Computed values

In3PAs2 (space group Pmm2), +2% biaxial strain in the (001) plane / HSE06 / computed E$_{g}$^dir 0.444 eV [measured: unstrained In3PAs2 (alloy, F-43m): band gap 0.7 eV (0 K, transmission edge and photoluminescence)]
TiSnS$_{4}$ (space group P$\bar{3}$m1, #164), with the lattice vectors of HfSnS$_{4}$ / PBE+D3(BJ) / computed E$_{g}$^dir 0.497 eV
NiAs-type manganese selenide (space group P6$_{3}$/mmc, #194) / PBE0 / computed E$_{g}$^dir 3.158 eV / largest atomic spin magnetic moment 4.404 μB [measured: MnSe (F-43m): band gap 3.4 eV (film)]
ordered Na$_{0.5}$Li$_{0.5}$PF$_{6}$ (space group R$\bar{3}$m, #166) / HSE06@PBE / computed E$_{g}$^dir 9.598 eV
ordered MoSe$_{0.5}$S$_{1.5}$, 2D sheet / GLLB-SC / computed E$_{g}$^dir 2.370 eV
SrSn$_{3}$O$_{4}$ (space group Cm, #8) / PBE / computed E$_{g}$^dir 0.898 eV
PbGe$_{3}$SSe$_{3}$ (space group Pm, #6) / PBE0@PBE / computed E$_{g}$^dir 1.823 eV
Li5Cl4Br (space group I4/mmm), at 4 GPa / HSE03 / computed E$_{g}$^dir 7.230 eV
cubic silicon nitride, biaxially strained by +0.5% in the (001) plane / PBEsol / computed E$_{g}$^dir 3.242 eV [measured: unstrained Si3N4 (c (cubic), Fd-3m): band gap 4.8 eV]
tetragonal lanthanum oxychloride (space group P4/nmm, #129) / GW (G0W0@PBEsol) / computed E$_{g}$^dir 6.992 eV
ordered AlP$_{0.5}$Sb$_{0.5}$ (space group R3m, #160), biaxially strained by +2% in the (0001) plane / HSE06@PBE / computed E$_{g}$^dir 0.932 eV
Tl$_{2}$FBr (space group P4/mmm, #123) / PBEsol / computed E$_{g}$^dir 1.164 eV
orthorhombic perovskite barium titanate, +3% uniaxial strain parallel to [010] / GW (G0W0@PBE) / computed E$_{g}$^dir 4.543 eV [measured: unstrained BaTiO3 (P4mm): smallest direct gap 3.05 eV (298 K, optical absorption)]
InGaO$_{3}$ (space group P6$_{3}$/mmc, #194) / WC / computed E$_{g}$^dir 1.433 eV [measured: InGaO3 (β-Ga2O3 type, C2/m): band gap 3.3 eV (approximate)]
PbMgSSe (space group R3m, #160), under an applied pressure of 6 GPa / HSE06@PBE / computed E$_{g}$^dir 2.957 eV
BaPbTi$_{2}$O$_{6}$ (space group Amm2, #38), under an applied pressure of 3 GPa / HSE06 / computed E$_{g}$^dir 3.540 eV